* Ag6 Ca5 Sc1 (Cmmm, No. 65): r²SCAN average atomic basin volume of calcium from Bader analysis 15.0 Å³, average atomic basin volume of scandium from Bader analysis 13.2 Å³, average atomic basin volume of silver from Bader analysis 33.4 Å³
* Au3 La2 Sn1 Zn4 (P$\bar{4}$m2, No. 115): r²SCAN reflectivity at 450 nm 51 %, reflectivity at 550 nm 58 %, reflectivity at 633 nm 60 %, reflectivity at 650 nm 62 %
* Br6 Ho1 Na2 Tl1 (R3, No. 146): r2SCAN+rVV10 conduction-band density-of-states effective mass 8.6 m_0, effective conduction band density of states (300 K) 6.3e+20 per cm³, gap to the next-higher conduction band 0.01 eV, hole effective mass 3.6 m_0, density of states effective mass of holes 7.9 m_0, 300 K effective density of valence-band states N$_{V}$ 5.6e+20 per cm³
* Sc6Ni5Ge (Cmmm): r²SCAN 4p orbital population per Ge atom (occupied states) 3.4, germanium 4p band centre (filled states only, Fermi level at zero) -2.97 eV
* Cu1 F6 Li1 Na2 (P2$_{1}$/c, No. 14): r²SCAN average QTAIM charge of Na 0.91 e, average QTAIM charge of Li 0.92 e, average QTAIM charge of Cu 1.74 e, average QTAIM charge of F -0.75 e
* Sc2Mg2Ag2CdTl (P-4m2): r²SCAN spectral extent of optical hyperbolicity 0.00 eV, mean imaginary dielectric constant ε₂ due to interband transitions at wavelengths of 800 to 2500 nm 33
* As1 Li1 Mo1 O6 (Pna2$_{1}$, No. 33): r²SCAN nearest-neighbour bond length d(As–O) 1.68 Å, nearest-neighbour bond length d(Mo–O) 1.69 Å, nearest-neighbour bond length d(Li–O) 1.97 Å
* Co1 Ga1 Hf1 Ni1 (F$\bar{4}$3m, No. 216): r²SCAN interband imaginary permittivity ε″ at 3 eV 13, interband imaginary permittivity ε″ at 5 eV 15
* thallium lead triiodide (TlPbI$_{3}$) (Cmcm, No. 63): HSE06 calculated minimum direct band gap 2.79 eV, calculated E$_{g}$^SOC 1.97 eV, calculated minimum direct band gap with spin-orbit coupling 1.97 eV [lab value: band gap 2.3 eV, band gap 2.25 eV (single crystal)]
* Co1 O6 Pd3 (Cmmm, No. 65): HSE06 calculated minimum direct band gap 1.29 eV
* Au3 Ga2 Y1 (C2/m, No. 12): r²SCAN elastic constant C$_{46}$ -5.5 GPa
* ordered Ba$_{0.5}$Sr$_{0.5}$TiN$_{2}$ (P4mm, No. 99): r²SCAN Ba-site V$_{zz}$ 10.8 ×10²¹ V/m², EFG asymmetry (Ba) 0.00, abs(C$_{Q}$) for Ba 61.6 MHz, frequency of the uppermost Ba NQR line 30.8 MHz, Sr-site V$_{zz}$ 6.53 ×10²¹ V/m², EFG asymmetry (Sr) 0.00
* ordered Ba$_{0.75}$Ca$_{0.25}$B$_{6}$ (P4/mmm, No. 123): r²SCAN nearest-neighbour spacing d(B–B) 1.67 Å, nearest-neighbour bond length d(Ca–B) 3.08 Å, nearest-neighbour bond length d(Ba–B) 3.12 Å
* F1 O7 Ta3 (Cmmm, No. 65): r²SCAN hole eff. mass (c direction) 1.4 m_0, m*$_{h}$,a 2.3 m_0, hole effective mass along the b axis 5.8 m_0
* Ga1 Hf1 Mo1 (Imma, No. 74): r²SCAN Fermi-level DOS projected onto Hf 5d orbitals (per eV per Hf atom) 0.88, Fermi-level DOS projected onto Mo 4d orbitals (per eV per Mo atom) 0.68, Fermi-level DOS projected onto Ga 4s orbitals (per eV per Ga atom) 0.014, Fermi-level DOS projected onto Ga 4p orbitals (per eV per Ga atom) 0.12
* BaRh2Ga2 (Fddd): r²SCAN reflectivity at 450 nm 45 %, reflectivity at 550 nm 53 %, reflectivity at 633 nm 54 %, reflectivity at 650 nm 54 %
* Ce3 Cr1 Rb3 Se8 (R$\bar{3}$m, No. 166): r2SCAN+rVV10 electronic DOS at the Fermi energy 0.93 per eV per atom
* C$_{7}$H$_{10}$Cl$_{2}$F$_{6}$N$_{3}$O$_{4}$P$_{3}$ (P2$_{1}$, No. 4): r2SCAN+rVV10 volume per atom 11.0 Å^3/atom
* Bi6 Nb1 O12 (R$\bar{3}$, No. 148): r²SCAN Bi-site V$_{zz}$ -22.6 ×10²¹ V/m², EFG asymmetry (Bi) 0.57, abs(C$_{Q}$) for Bi 230 MHz, frequency of the uppermost Bi NQR line 37.3 MHz, Nb-site V$_{zz}$ 0.71 ×10²¹ V/m², EFG asymmetry (Nb) 0.00
* Ba1 H1 K2 Sb1 (P4/mmm, No. 123): HSE06 calculated minimum direct band gap 1.22 eV, calculated E$_{g}$^SOC 0.90 eV, calculated minimum direct band gap with spin-orbit coupling 1.01 eV
* Ba1 Mn1 O8 Se2 (R$\bar{3}$, No. 148): r2SCAN+U shifted to the HSE06 gap absorption threshold for vertical transitions at α = 1 μm⁻¹ 4.89 eV, calculated absorption onset energy minus bandgap 0.91 eV, absorption threshold for vertical transitions at α = 10 μm⁻¹ 5.52 eV, absorption coefficient at 589 nm from direct transitions 0.00 per μm, η$_{max}$ of an ideal 0.5 μm thick solar cell (direct transitions only) 0.0 %
* Gd1 K1 S1 Se1 (R3m, No. 160): r2SCAN+rVV10 conduction-band density-of-states effective mass 1.6 m_0, effective conduction band density of states (300 K) 5.1e+19 per cm³, separation between the lowest conduction band and the next one of the same spin 0.00 eV, hole effective mass 0.90 m_0, density of states effective mass of holes 1.7 m_0, 300 K effective density of valence-band states N$_{V}$ 5.6e+19 per cm³
* Fe2 Ni1 O8 P2 (P2$_{1}$, No. 4): r2SCAN+U average QTAIM charge of Ni 1.43 e, average QTAIM charge of Fe 1.53 e, average QTAIM charge of P 3.86 e, average QTAIM charge of O -1.53 e
* In1 Ni2 Sc1 (P6$_{3}$/mmc, No. 194): r²SCAN unscreened plasma frequency 4.44 eV, Fermi-surface rms average of v$_{F}$ 3.91 ×10⁵ m/s, resistivity–mean free path product (ρλ) 10.6 ×10⁻¹⁶ Ω m², smallest principal plasma frequency 4.02 eV, largest intraband plasma frequency 4.64 eV, electrical resistivity times electron mean free path (ρ·λ) for transport along the best axis 9.74 ×10⁻¹⁶ Ω m²